Task: estimate the HSE06+D3(BJ) result for CdHgBe2S4 (P3m1).
Answer: calculated direct band gap 2.166 eV

Q: What does PBE0 give for zinc-blende CdS (F-43m) (+1.5% biaxial strain in the (110) plane, other dimensions held)?
A: The calculated direct band gap is 2.497 eV.
In experiments on unstrained CdS (sphalerite, F-43m), the band gap is 2.42 eV (298 K).

Task: estimate the DFT-r2SCAN result for CdZnSi2O6 (R3).
Answer: calculated direct band gap 3.879 eV

Task: estimate the DFT-r2SCAN result for LiAlBr4 (Cmmm).
Answer: calculated direct band gap 3.046 eV

Q: What does PBE+D3 give for Ga4Al3As7 (Cm) (+2.4% (100) biaxial strain)?
A: The calculated direct band gap is 0.869 eV.

Q: What does SCAN give for Sr2TiSnO6 (P4/mmm)?
A: The calculated direct band gap is 3.431 eV.

Task: estimate the PBE+D3 result for ZnSiN2 (P3m1).
Answer: calculated direct band gap 0.831 eV

Task: estimate the HSE06@PBE result for CdSiO3 (C2/m) (at 6 GPa).
Answer: calculated direct band gap 3.271 eV
In experiments on CdSiO3 (P21/c) at ambient pressure, the band gap is 5.1 eV (powder, 10 K, synchrotron UV-VUV luminescence excitation edge).

Task: estimate the HSEsol result for ordered SnS0.5Se0.5 (Pmn21) (+2% biaxial (010) strain at constant perpendicular cell length).
Answer: calculated direct band gap 1.449 eV

Task: estimate the PBE0@PBE result for GeIn3SbSe7 (P3m1).
Answer: calculated direct band gap 1.404 eV

Task: estimate the PBE+D3(BJ) result for SnMgS2 (I4mm).
Answer: calculated direct band gap 1.309 eV

Q: What does HSE06@PBE give for TaNbO5 (Pmc21) (+0.75% strain applied along the [010] axis)?
A: The calculated direct band gap is 4.545 eV.

Task: estimate the GW (G0W0 from PBE) result for K3Cl2Br (P-3m1).
Answer: calculated direct band gap 7.201 eV

Q: What does DFT-HSE06 give for MoSeTe (P3m1)?
A: The calculated direct band gap is 0.887 eV.

Task: estimate the GW (G0W0 from PBE) result for ordered Ga0.5Al0.5N (P3m1).
Answer: calculated direct band gap 3.820 eV

Q: What does HSE06@PBE give for Sb2O3 (Pccn) (+4.5% (001) biaxial strain)?
A: The calculated direct band gap is 3.232 eV.
In experiments on Sb2O3 (Pccn), the optical gap is 3.32 eV (taking the transition as direct, at an unstated temperature, by diffuse reflectance, on a powder).